Calculated properties

formula	space group	system	experimental value	theory	atomic volume [Å³ per atom]
orthorhombic Ge1 Hf1 Ti1	Ima2, #46	-	-	r2SCAN+rVV10	17.6
rhombohedral Cd5 Se8 Sn3	R-3m, #166	+3% (0001) biaxial strain	-	PET-OMat-S (machine-learned potential)	26.0
pyrochlore Lu2Ti2O7	Fd-3m, #227	at 4.5 GPa	-	DFT-r2SCAN	11.1
Ag	Fm-3m	-	volume = 16.87 Å³/atom (diffraction)	DFT-HSE06	17.7
GaNbO4	C2/m	-	GaNbO4 (C2): volume = 12.59 Å³/atom (diffraction)	DFT-PBEsol	12.4
tetragonal Li3 O4 U1	I4/mmm, #139	uniaxially strained by +3% along [100]	-	PET-OMat-S (machine-learned potential)	10.8
trigonal Ag1 In2 Ni1 Pd1	P3m1, #156	at 8 GPa	-	DFT-PBEsol	16.7
YSc3O8	Cm	-0.8% biaxial strain in the (010) plane	-	SevenNet-l3i5 (machine-learned potential)	11.4
rhombohedral As2 Ga5 P2 Sb1	R3m, #160	at 1.5 GPa	-	DFT-HSE06	22.6
tetragonal Ga2 Mg1 Se4	P-42m, #111	-	-	DFT (LDA)	24.1
tetragonal Cd1 Hg2 Te4 Zn1	P-4m2, #115	+1% (110) biaxial strain	-	Stillinger-Weber (force field)	32.6
CaZrV2O8	I-4m2	-	-	r2SCAN+D3(BJ)	12.5